First-principles data

We ran DFT-r2SCAN on Nb7Pt in #139 and found that its calculated density is 10.00 g/cc, its mean nearest-neighbor separation is 2.813 Å, its lattice parameter along the a axis is 4.621 Å, its unit-cell edge length c is 13.15 Å and its average Nb-site bond length (first coordination sphere) is 2.987 Å.
When Al6Hf2Ru3Ti in #44 is calculated with DFT-PBEsol, the heat of formation is -0.51 eV atom⁻¹.
When Hf2InW in #123 is calculated with DFT-r2SCAN (remark: without LO-TO splitting), the highest phonon wavenumber at q = 0 (without LO–TO splitting) is 173 cm⁻¹.
When P2ScSi2Zr in #99 is calculated with DFT-r2SCAN, the heat of formation is -0.74 eV atom⁻¹.
When Ba2Lu2O5 in #123 (at 12 GPa) is calculated with DFT-PBEsol, the cell volume per atom is 15.2 Å3/atom.
When wurtzite cadmium(II) selenide ([1-100] axis strained uniaxially by -1%) is calculated with DFT-PBEsol, the cell volume per atom is 28.1 Å3/atom. In the lab, unstrained CdSe (P63mc) shows a volume of 28.05 Å³/atom (diffraction).
When Bi3S12Sb3Sc2 in #146 is calculated with SevenNet-l3i5 (machine-learned potential), the cell volume per atom is 26.7 Å3/atom.
We ran HSEsol on Zr2Hf3Ir in R-3m (remark: without LO-TO splitting) and found that its highest phonon wavenumber at q = 0 (without LO–TO splitting) is 214 cm⁻¹.